Simulation summary

r²SCAN gives HfZr$_2$O$_6$ (space group No. 141) a formation enthalpy of -3.7 eV/atom.
r2SCAN+U predicts that Ni$_3$O$_4$ (space group No. 65) has a formation enthalpy of -1.1 eV/atom.
r²SCAN gives CaCoO(AsO$_4$) (space group No. 2) a formation enthalpy of -1.9 eV/atom.
r²SCAN predicts that VOF (space group Pca21) has a magnetization M of 0.7 μB per atom.
GGA-PBE gives Gd3Si5 (space group P-62m) a cell volume per atom of 20 A^3/atom.
PBE force theorem, Monte Carlo gives Mn2Co4GaAs (space group P4/mmm) (transition: Curie) a Curie temperature from the magnetic force theorem of 919 K.
a Pourbaix diagram (r2SCAN+rVV10, with tabulated energies of ions and oxides) predicts that chalcopyrite CuGaS$_2$ has a maximum percentage of non-O, non-H atoms lost to dissolution or gas evolution at pH 7 from −0.7 to 0.7 V of 50 %, a volume of oxygen-bearing solid products relative to the original volume at the maximum Pourbaix decomposition energy (pH 7, −0.7 to 0.7 V) of 0.6 and a largest thermodynamic driving force for aqueous decomposition at pH 7 over the −0.7 to 0.7 V potential window of 1.83 eV/atom.
HSE gives HgF$_2$ (space group No. 187) a calculated minimum vertical gap between the valence and conduction bands of 1.85 eV.
r2SCAN+D4 predicts that OH$_2$SeCl$_4$ (space group No. 1) has a cell volume per atom of 21 A^3/atom.
GW (G0W0 from r2SCAN) predicts that CdZnS$_2$ (space group No. 33) (start: r²SCAN) has a calculated bandgap of 3.0 eV.
HSE predicts that CsTaBr$_6$ (space group No. 216) has a calculated minimum vertical gap between the valence and conduction bands of 2.87 eV.
r²SCAN predicts that Ti6Al7 (space group R-3m) has a max. atomic moment of 0.33 Bohr magnetons and an absolute spin polarisation at the Fermi level of 9 %.
r²SCAN gives PdAu$_2$Bi$_3$ (space group No. 160) a volumetric mass density of 12.68 g cm⁻³, a decomposition energy (negative if stable) of 68 meV/atom, an energy of cohesion of 3.02 eV/atom and a N(E$_F$) of 0.43 per eV per atom.
r²SCAN gives Mg$_2$NiRu$_3$Sn$_2$ (space group No. 224) a cell volume per atom of 15 A^3/atom.
at 2090 nm, r2SCAN carried to HSE06's gap by Miller's rule predicts that NaAlS2 (space group I-42d) (wavelength: 2090) has a maximum phase-matched effective nonlinear coefficient at 2090 nm of 0.00 pm/V, a squared phase-matched non-linear coefficient over refractive index cubed at 2090 nm of 0.00 pm²/V², an orientationally averaged second-order non-linear coefficient d for a 2090 nm pump of 2.21 pm/V and a maximum SHG coefficient d for parallel pump and harmonic polarizations at 2090 nm of 3.01 pm/V.
r2SCAN+rVV10 predicts that KMnHO (space group No. 64) has a volumetric mass density of 2.98 g cm⁻³, a decomposition energy (negative if stable) of -12 meV/atom and an energy of cohesion of 3.53 eV/atom.
HSEsol predicts that LiPN$_2$ (space group No. 122) has a calculated minimum vertical gap between the valence and conduction bands of 5.95 eV and a volumetric mass density of 3.00 g cm⁻³.
r2SCAN+rVV10 predicts that HBO$_2$ (space group No. 145) has a cell volume per atom of 7 A^3/atom. Measurements on HBO2 (P21/c) find a volume of 8.87 Å³/atom (diffraction).
HSE predicts that Tl$_2$PbHfSe$_4$ (space group No. 15) has a calculated minimum vertical gap between the valence and conduction bands of 2.08 eV.
r²SCAN predicts that B$_2$O$_3$ (space group No. 5) has a cell volume per atom of 27 A^3/atom. When B2O3 (P3121) is measured, the volume is 9.05 Å³/atom (diffraction).
r²SCAN gives Li7TaO6 (space group R3) a bulk modulus K of 103 GPa.
r²SCAN gives Mg$_3$Ni$_2$Si (space group No. 227) a volumetric mass density of 4.09 g cm⁻³, a decomposition energy (negative if stable) of -26 meV/atom, an energy of cohesion of 3.55 eV/atom and a N(E$_F$) of 0.43 per eV per atom.
GGA-PBE predicts that Ca$_4$LaMg$_4$In (space group No. 83) has a cell volume per atom of 31 A^3/atom.
r2SCAN+rVV10 predicts that Ta$_2$W$_6$HgBi (space group No. 129) has a magnetization M of 0.0 μB per atom.
r²SCAN predicts that Li$_2$Zr$_5$N$_7$ (space group No. 160) has a formation enthalpy of -1.6 eV/atom.
r2SCAN+rVV10 predicts that Be$_2$As$_2$O$_7$ (space group No. 65) has a volumetric mass density of 4.52 g cm⁻³, a decomposition energy (negative if stable) of 102 meV/atom and an energy of cohesion of 4.92 eV/atom.
r2SCAN+rVV10 predicts that GdBO$_3$ (space group No. 4) has a bulk modulus K of 114 GPa. In the lab, GdBO3 (monoclinic pseudo-vaterite, C2/c) shows a bulk modulus of 170 GPa (nanostructure, 300 K, synchrotron powder XRD in diamond anvil cell).
r²SCAN predicts that Tl$_2$MgCl$_4$ (space group No. 55) has a volumetric mass density of 4.96 g cm⁻³, a decomposition energy (negative if stable) of 3 meV/atom and an energy of cohesion of 3.19 eV/atom.
r2SCANh gives La$_3$Ti$_2$N$_5$I$_2$ (space group No. 65) a magnetization M of 0.0 μB per atom.
r2SCANh gives Ca$_2$SiS$_4$ (space group No. 227) a calculated minimum vertical gap between the valence and conduction bands of 1.76 eV, a volumetric mass density of 2.50 g cm⁻³ and a decomposition energy (negative if stable) of 200 meV/atom.
r2SCAN+D4 predicts that PtGaI7 (space group Cm) has a magnetization M of 0.0 μB per atom.
r2SCAN+D4 predicts that C$_2$NCl$_3$ (space group No. 160) has a volumetric mass density of 1.80 g cm⁻³ and a decomposition energy (negative if stable) of 290 meV/atom.